DFT results

Calculations on tetragonal NbTaY2O8 in I-4, #82 (m/n superlattice, m = 1, n = 1) with DFT (PBEsol) (remark: doubtful: two programs disagree under PBEsol) yield an extinction coefficient at 193 nm of 0.966. With r2SCAN meta-GGA, we obtain for trigonal CuYMgP2 in P3m1, #156 a lattice constant a of 4.022 Å, a lattice constant c of 6.736 Å, a density of 4.200 g/cm³, a mean distance to the nearest neighbour of 2.520 Å and a mean distance from P to its 7 nearest neighbours of 2.652 Å. With HSE06 hybrid DFT, we obtain for rhombohedral Sn4AuSb in R-3m, #166 (remark: doubtful: it includes the strain energy of another functional's geometry) an energy of formation of 0.07 eV/atom. With HSEsol+SOC, we obtain for orthorhombic PtPdV in Pmmm, #47 (m/n superlattice, m = 1, n = 1) a density of states within about 0.4 eV of the Fermi level of 0.530 states/eV per atom. With PET-OMAD-S (machine-learned potential), we obtain for tetragonal AgMgAs in P4/nmm, #129 an elastic constant C44 of 23.12 GPa, a highest zone-centre vibration of the computed cell of 239.4 cm⁻¹, a Poisson's ratio (Hill average) of 0.334, a longitudinal speed of sound in a polycrystal of 4.224 km/s, a transverse speed of sound in a polycrystal of 2.108 km/s and an elastic Debye temperature of 265.7 K. Calculations on trigonal Pb3Ir2 in P-3m1, #164 with DFT (PBEsol) yield an elastic constant C33 of 120.6 GPa, an elastic constant C44 of 45.72 GPa, a highest zone-centre vibration of the computed cell of 125.0 cm⁻¹, a Poisson's ratio (Hill average) of 0.399, a longitudinal speed of sound in a polycrystal of 3.120 km/s and a transverse speed of sound in a polycrystal of 1.277 km/s. With DFT (PBEsol), we obtain for Au2In2Bi in P3m1 a density of states within about 0.4 eV of the Fermi level of 0.422 states/eV per atom. With r2SCAN meta-GGA, we obtain for cubic antiperovskite Sr3SiO in Pm-3m, #221 a volume of 25.5 Å³/atom. When Sr3SiO (Pnma) is measured, the volume is 25.54 Å³/atom (diffraction). With r2SCAN meta-GGA, we obtain for Cu2SnSTe2 in Imm2 a volume of 25.6 Å³/atom. Calculations on monoclinic Fe7ZrHf in Cm, #8 (m/n superlattice, m = 1, n = 1) with mBEEF yield a net moment of 1.67 μB/atom. With DFT-LDA, we obtain for WMoRh2 in P4/mmm (remark: doubtful: it includes the strain energy of another functional's geometry) an energy of formation of -0.19 eV/atom. With PET-OMat-S (machine-learned potential), we obtain for trigonal AlAuNiHf in P-3m1, #164 a bulk modulus of 143 GPa. With r2SCAN meta-GGA, we obtain for AlB2 in P6/mmm a density of 3.191 g/cm³, a mean distance to the nearest neighbour of 1.944 Å, a lattice constant a of 2.994 Å, a lattice constant c of 3.258 Å and a mean distance from Al to its 12 nearest neighbours of 2.375 Å. In experiments on it, the density is 3.19 g/cm³ (hexagonal, X-ray) and a = 3.006, c = 3.255 Å. Calculations on tetragonal VTaZr2N2 in P4mm, #99 with PET-OMat-S (machine-learned potential) yield a bulk modulus of 204 GPa. Calculations on Ba2ZrTiO6 in P4/mmm (1 + 1 superlattice) with DFT-LDA (remark: doubtful) yield a hole mass (harmonic mean over directions) of 1.182 m_e. With HSE06 hybrid DFT, we obtain for trigonal MnCuNaSe2 in P3m1, #156 a net moment of 1.00 μB/atom. With PET-OMat-S (machine-learned potential), we obtain for tetragonal IrFe3Ti4 in P4/mmm, #123 an energy of formation of -0.53 eV/atom. Calculations on ZrSeS in P2/m with HSE06+D3(BJ) yield a computed band gap of 1.15 eV. Experimentally, ZrSeS (alloy, P-3m1) has a band gap of 1.32 eV (optical absorption). With DFT (PBEsol), we obtain for Ba4CuAuAs2 in P4/nmm (2 + 2 superlattice) an energy of formation of -0.75 eV/atom. With HSE06 hybrid DFT, we obtain for tetragonal NiPt4Fe3 in I4/mmm, #139 (remark: doubtful: the cells may be in different spin or electronic states, so their differences needn't come from the stated change) a net moment of 1.60 μB/atom. Calculations on ST12 Si with DFT (PBEsol) yield a median energy of the optical transitions of 2.675 eV. With WC, we obtain for orthorhombic Cu2LaCaSi2Ge2 in Amm2, #38 (m/n superlattice, m = 1, n = 1) a density of states within about 0.4 eV of the Fermi level of 0.324 states/eV per atom. With OFR2, we obtain for orthorhombic CuSrBaO3 in Pmmm, #47 (m/n superlattice, m = 1, n = 1) (remark: doubtful: it includes the strain energy of another functional's geometry) an energy of formation of -2.13 eV/atom. Calculations on Ta3W3Au2 in R-3 (2 + 2 superlattice) with r2SCAN meta-GGA yield an energy of formation of 0.14 eV/atom. Calculations on Cu5Au5Sn2 in P2 (1 + 1 superlattice) with SevenNet-0 (machine-learned potential) yield a volume of 16.4 Å³/atom. With PET-OMat-S (machine-learned potential), we obtain for cubic InNiCoMg in F-43m, #216 a shear modulus (Hill average) of 46.24 GPa, a Young's modulus (Hill average) of 121.9 GPa, an elastic constant C11 of 136.1 GPa, an elastic constant C12 of 99.38 GPa, an elastic constant C44 of 84.29 GPa and a Poisson's ratio (Hill average) of 0.318. Calculations on orthorhombic AlAuPt in Cmmm, #65 (m/n superlattice, m = 1, n = 1) with r²SCAN+SOC yield a volume of 15.5 Å³/atom. Calculations on tetragonal SnHgSr2 in P4/mmm, #123 with TPSS (remark: doubtful: it includes the strain energy of another functional's geometry) yield an energy of formation of -0.65 eV/atom. With GFN1-xTB (tight binding), we obtain for monoclinic Nb4Se3S3 in Pm, #6 (m/n superlattice, m = 1, n = 1) a volume of 17.3 Å³/atom. Calculations on rhombohedral CuCNSe in R3m, #160 with PET-OMAD-S (machine-learned potential) yield an energy of formation of 0.28 eV/atom. With DFT (PBEsol), we obtain for tetragonal GaRh2Mo in I4/mmm, #139 a volume of 14.0 Å³/atom. With rSCAN, we obtain for AlB2-type WB2 in P6/mmm a density of states within about 0.4 eV of the Fermi level of 0.431 states/eV per atom.